DFT results

Task: estimate the PBE+U result for Eu2PtNi4B3 (P4/mbm, tetragonal).
Answer: ΔH_f -0.20 eV/atom

Task: estimate the r2SCAN+rVV10 result for BaSiN2 (P-6m2) (on the lattice of PbSiN2).
Answer: electronic DOS in a window of about ±0.2 eV centered on the Fermi energy 0.596 states/eV per atom and Fermi-surface average of v_F 4.407 10⁵ m/s

Q: What does DFT (LDA) give for ordered SnZr0.5Ti0.5O3 (Pmm2, orthorhombic) (+2% strain applied along the [001] axis) (remark: doubtful)?
A: The harmonic average of the effective mass of holes over crystal directions is 0.554 mₑ.

Task: estimate the GFN1-xTB (tight binding) result for TiSi6C7 (R3m, rhombohedral) (+1.5% strain applied along the [0001] axis).
Answer: mean atomic volume 11.4 Å³ per atom

Task: estimate the DFT-PBE result for ordered Hf0.75Zr0.25 (Pmm2, orthorhombic) ((010) in-plane biaxial strain of +2.4%).
Answer: calculated band gap 0.00 eV

When unstrained Al2O3 (R-3c) is measured, the band gap is 8.8 eV.
Task: estimate the HSE06@PBE result for Al2O3 (R3m, rhombohedral) ((0001) in-plane biaxial strain of +1.5%).
Answer: calculated band gap 5.76 eV

Task: estimate the LAK result for Ge2SiC (P-4m2, tetragonal) (biaxially strained by +2% in the (100) plane, cell otherwise fixed).
Answer: electronic DOS in a window of about ±0.2 eV centered on the Fermi energy 0.024 states/eV per atom, strain energy E_s 11.25 meV/atom and average in-plane normal stress (+ tensile, − compressive) 4.885 GPa

Q: What does DFT-PBE give for ScGaO3 (R3c, rhombohedral) (in the unit cell of ScInO3)?
A: The nearest-neighbor distance averaged over all atoms is 1.916 angstrom and the ⟨d⟩ from the Ga site to its 6 NNs is 2.366 angstrom.

As measured, In2O3 (R-3c) has a band gap of 3.0 eV (corundum type, approximate).
Task: estimate the DFT-HSE06 result for corundum-type In2O3 (R-3c).
Answer: calculated band gap 2.44 eV

Task: estimate the DFT-r2SCAN result for A15 Nb3Ga (Pm-3n, cubic).
Answer: ΔH_f -0.24 eV/atom

Experiment gives Li2CO3 (monoclinic, C2/c) a density of 2.11 g/cm³ (298 K).
Q: What does DFT-r2SCAN give for Li2CO3 (P6_3/mmc, hexagonal)?
A: The volumetric mass density is 2.181 g cm⁻³, the nearest-neighbor distance averaged over all atoms is 1.607 angstrom, the lattice parameter a is 4.888 angstrom, the unit-cell parameter c is 5.436 angstrom and the ⟨d⟩ from the Li site to its 6 NNs is 2.249 angstrom.

Q: What does PET-MAD-S 1.6+D3(BJ) (machine-learned potential) give for Ta2O5 (Cmmm, orthorhombic) (biaxially strained by +1% in the (100) plane, cell otherwise fixed)?
A: The strain energy E_s is 4.758 meV/atom and the average in-plane normal stress (+ tensile, − compressive) is 5.413 GPa.

Task: estimate the DFT-PBEsol result for PdSeS (P2_1/c, monoclinic) ((010) in-plane biaxial strain of -2.4%).
Answer: harmonic average of the effective mass of holes over crystal directions 0.764 mₑ, strain energy E_s 11.49 meV/atom and average in-plane normal stress (+ tensile, − compressive) -3.646 GPa

Task: estimate the DFT (LDA) result for a sheet of SnS.
Answer: harmonic average of the effective mass of holes over crystal directions 0.154 mₑ and average two-dimensional elastic modulus E_2D 33.94 N/m

Q: What does DFT-PBE give for AuNiIn (P6_3/mmc, hexagonal) (remark: doubtful: it includes the strain energy of another functional's geometry)?
A: The ΔH_f is -0.06 eV/atom.

Task: estimate the DFT-PBE result for DyPtBi (F-43m, cubic) (remark: not the ground state).
Answer: net magnetic moment μ 1.60 μB per atom

Task: estimate the DFT-r2SCAN result for MnNiW2O8 (C2/m, monoclinic).
Answer: net magnetic moment μ 0.58 μB per atom

Q: What does DFT-PBEsol give for CaPbNb2O6 (P4/mmm, tetragonal)?
A: The ΔH_f is -2.49 eV/atom.

In the lab, unstrained MoSi2 (I4/mmm) shows a highest zone-centre phonon of 440 cm⁻¹ (Raman scattering).
Q: What does PET-MAD-S 1.6 (machine-learned potential) give for α-MoSi2 (+2.4% strain applied along the [001] axis) (remark: without LO-TO splitting)?
A: The highest phonon wavenumber at q = 0 (without LO–TO splitting) is 387 cm⁻¹.

Task: estimate the GFN1-xTB (tight binding) result for Sn2Ge5Si5 (P3m1, trigonal) (+2% strain applied along the [11-20] axis).
Answer: mean atomic volume 24.7 Å³ per atom

Task: estimate the DFT-PBEsol result for Bi2RuVO6 (P4/mmm, tetragonal).
Answer: net magnetic moment μ 0.06 μB per atom

Task: estimate the DFT (LDA) result for hcp Cd (P63/mmc) (+1.5% uniaxial strain along [11-20]).
Answer: electronic DOS in a window of about ±0.2 eV centered on the Fermi energy 0.295 states/eV per atom and Fermi-surface average of v_F 11.95 10⁵ m/s

Experimentally, unstrained KTaO3 (Pm-3m) has a highest zone-centre phonon of 543 cm⁻¹ (powder, 300 K, infrared reflectivity).
Q: What does DFT (LDA) give for cubic perovskite KTaO3 (+3% strain applied along the [110] axis) (remark: without LO-TO splitting)?
A: The highest phonon wavenumber at q = 0 (without LO–TO splitting) is 565 cm⁻¹.

Q: What does vdW-DF-C09 give for a sheet of P (biaxial in-plane strain ε = -1.6%)?
A: The conduction band minimum below the vacuum level is 4.40 eV.

Q: What does DFT-PBEsol give for ordered Sn0.5Ge0.25Si0.25O2 (P2/m, monoclinic) ((001) in-plane biaxial strain of -3%) (remark: without LO-TO splitting)?
A: The highest phonon wavenumber at q = 0 (without LO–TO splitting) is 847 cm⁻¹.

Task: estimate the DFT-PBEsol result for Ca2Ge2Se3Te3 (Cm).
Answer: ΔH_f -0.66 eV/atom

Task: estimate the rSCAN result for Sr2RuNbO6 (I4/m) (-0.5% biaxial strain in the (001) plane).
Answer: electronic DOS in a window of about ±0.2 eV centered on the Fermi energy 0.312 states/eV per atom, spin polarization around the Fermi energy -99.85 % and largest on-site spin moment 0.819 Bohr magnetons

Q: What does DFT-PBEsol give for La2O2Te (I4/mmm, tetragonal) (remark: without LO-TO splitting)?
A: The highest phonon wavenumber at q = 0 (without LO–TO splitting) is 420 cm⁻¹.

As measured, Ni20B6Sn3 (Fm-3m) has a = 10.598 Å (diffraction).
Task: estimate the DFT-r2SCAN result for Ni20B6Sn3 (Fm-3m, cubic).
Answer: lattice parameter a 10.59 angstrom, volumetric mass density 8.933 g cm⁻³, nearest-neighbor distance averaged over all atoms 2.137 angstrom, shortest Ni–neighbor distance in the first coordination shell 2.071 angstrom and d_max from Ni to its first coordination shell 2.121 angstrom

Task: estimate the PET-OMat-S (machine-learned potential) result for layered α-LiAlO2 (+0.5% strain applied along the [0001] axis) (remark: without LO-TO splitting).
Answer: highest phonon wavenumber at q = 0 (without LO–TO splitting) 698 cm⁻¹

Task: estimate the rSCAN result for a sheet of MnPS3 (remark: not the ground state).
Answer: ionization energy 5.35 eV

Measurements on BaTiO3 (tetragonal, P4mm) find a smallest direct gap of 3.05 eV (single crystal, 298 K, from k^2 extrapolation, optical absorption edge).
Q: What does DFT (LDA) give for BaTiO3 (P63/mmc)?
A: The calculated direct band gap is 1.590 eV.